DFT results

When lead(II,IV) oxide (Pbam) (-1% biaxial strain in the (001) plane) is calculated with optB88-vdW, the calculated minimum direct band gap is 1.578 eV.
We ran evGW0@PBEsol on Mg2SnTe4 (I-42m) and found that its calculated minimum direct band gap is 2.409 eV.
When Al1 Br1 F2 (C2/m) is calculated with HSE06+D3, the calculated minimum direct band gap is 5.882 eV.
When Be1 Hg3 S4 (R3m) is calculated with DFT-HSE06, the calculated minimum direct band gap is 0.975 eV.
We ran DFT-HSE06 on ordered Mg0.2Cd0.4Zn0.4O (I-4m2) (+1.6% biaxial strain in the (001) plane) and found that its calculated minimum direct band gap is 1.963 eV and its median photon energy hν for optical transitions is 8.521 eV.
When C7H8Se (P21) (at 2 GPa) is calculated with r²SCAN+D3(BJ)+SOC, the calculated minimum direct band gap is 3.138 eV.
When a nanosheet of Bi1 Ge1 Sc1 Te4 (+1.5% biaxial strain in its plane) is calculated with evGW0@r²SCAN (remark: doubtful: the step to a band edge, which was taken from another method's bands, may not hold here), the calculated minimum direct band gap is 1.435 eV.
We ran DFT (LDA) on As1 F1 O1 (P2_1) (-1% biaxial strain in the (010) plane) and found that its calculated minimum direct band gap is 4.189 eV.
When CuInTe2 (I-42d) (+1% biaxial strain in the (001) plane) is calculated with r²SCAN0, the calculated minimum direct band gap is 1.808 eV. Measurements on unstrained CuInTe2 (I-42d) find a band gap of 0.96 eV (approximate).
We ran DFT-r2SCAN on ordered Sn1.5GeSi0.5N4 (R3m) and found that its calculated minimum direct band gap is 1.118 eV.
We ran DD-r²SCANH on F6 In1 Ta1 (R-3) and found that its calculated minimum direct band gap is 6.568 eV.
When C5H6N2O5 (P-1) (at 2 GPa) is calculated with DD-RSH-CAM, the calculated minimum direct band gap is 5.143 eV.
When C30H32N2O2 (P-1) (at 3 GPa) is calculated with DD-RSH-CAM, the calculated minimum direct band gap is 2.117 eV.
When columbite-type stannic oxide (-2.4% uniaxial strain along [001]) is calculated with DFT-HSE06, the calculated minimum direct band gap is 3.285 eV, the median photon energy hν for optical transitions is 11.29 eV, the energy difference ΔE with respect to the unstrained lattice is 5.423 meV atom⁻¹ and the tension-positive uniaxial stress is -5.913 GPa. As measured, SnO2 (Pbcn) has a band gap of 3.74 eV (film, optical transmission).
When C24H12 (P21/c) is calculated with HISS, the calculated minimum direct band gap is 3.320 eV. In experiments on C24H12 (P21/c), the optical gap is 2.8 eV (film, 100 nm, electron energy-loss spectroscopy).
We ran PBEsol0 on F6 Ge1 Li1 Rb1 (P312) (+2% biaxial strain in the (11-20) plane) and found that its calculated minimum direct band gap is 9.340 eV and its median photon energy hν for optical transitions is 19.33 eV.
When Ca1 Ge1 O8 Se2 (R-3m) is calculated with DFT-HSE06, the calculated minimum direct band gap is 4.413 eV.
We ran DFT-HSE06 on K1 O3 Rb1 Sn2 (R-3m) and found that its calculated minimum direct band gap is 1.772 eV and its median photon energy hν for optical transitions is 5.652 eV.
We ran DFT-HSE06 on chalcopyrite CuBSe2 and found that its calculated minimum direct band gap is 2.414 eV and its median photon energy hν for optical transitions is 6.306 eV.
We ran DFT-r2SCAN on C3O2 (Cmce) and found that its calculated minimum direct band gap is 3.989 eV.
When Ca1 La1 P1 S1 (R-3m) is calculated with DFT-HSE06, the calculated minimum direct band gap is 2.660 eV.
We ran DFT-HSE06 on ordered Mg0.25Cd0.25Hg0.5Se (P-1) (-2.4% biaxial strain in the (010) plane) and found that its calculated minimum direct band gap is 2.109 eV.
We ran DFT-HSE06 on ordered In0.5Ga0.5As (P3m1) (on the lattice of InGaP2) and found that its calculated minimum direct band gap is 0.990 eV. As measured, In0.5Ga0.5As (alloy, F-43m) has a band gap of 0.72 eV (polycrystal, 300 K, direct, n = 5e16 to 2.5e18 cm-3, photoconductivity).
We ran DFT-HSE06 on ordered Sc0.2In0.4Ga0.4N (Imm2) and found that its calculated minimum direct band gap is 1.996 eV.